GaAlNAs (Cm) by PBEsol+D3(BJ) → electronic density of states near the Fermi level (within about 0.2 eV) 0.135 states/eV per atom
SiO2 (Cc), -2.4% uniaxial strain along [010] by rev-vdW-DF2 (remark: doubtful) → hole eff. mass (directional harmonic avg.) 2.669 m_0
awaruite (Ni3Fe), +1.5% uniaxial strain along [001] by PBEsol → total density of states (TDOS) at E_F 0.766 states/eV per atom, average electron speed at the Fermi level 3.239 10⁵ m/s, electron spin polarization in an energy window around E_F -60.77 %, maximum atom-resolved spin moment 2.868 μ_B, E_strain 1.400 meV/atom, uniaxial tensile stress (negative in compression) 2.939 GPa [experimental value: unstrained Ni3Fe (Pm-3m): ordered moment 2.75 μB (for Fe, neutron diffraction)]
galena (PbS) (Fm-3m) by MS2 → bulk modulus B 59 GPa [experimental value: bulk modulus 59.3 GPa (galena)]
HfNbO4 (hafnium niobium oxide) (I41/amd), +1.5% biaxial strain in the (100) plane, other dimensions held by PBE → mean nearest-neighbor separation 2.198 Å, minimum first-shell distance around Hf 2.209 Å, maximum first-shell bond length around hafnium 2.213 Å
ordered K0.5Li0.5NbO3 (R3m), -1.6% biaxial strain in the (0001) plane by PBE (remark: doubtful) → hole eff. mass (directional harmonic avg.) 2.224 m_0
GeS, free-standing 2D crystal by PBE (remark: doubtful: it relaxed to a cell whose proportions differ from the given one's by over 8%) → computed direct band gap 1.881 eV
Fe-Ni compound Fe7Ni (C2/m) by WC → total magnetic moment per atom 1.90 μ_B/atom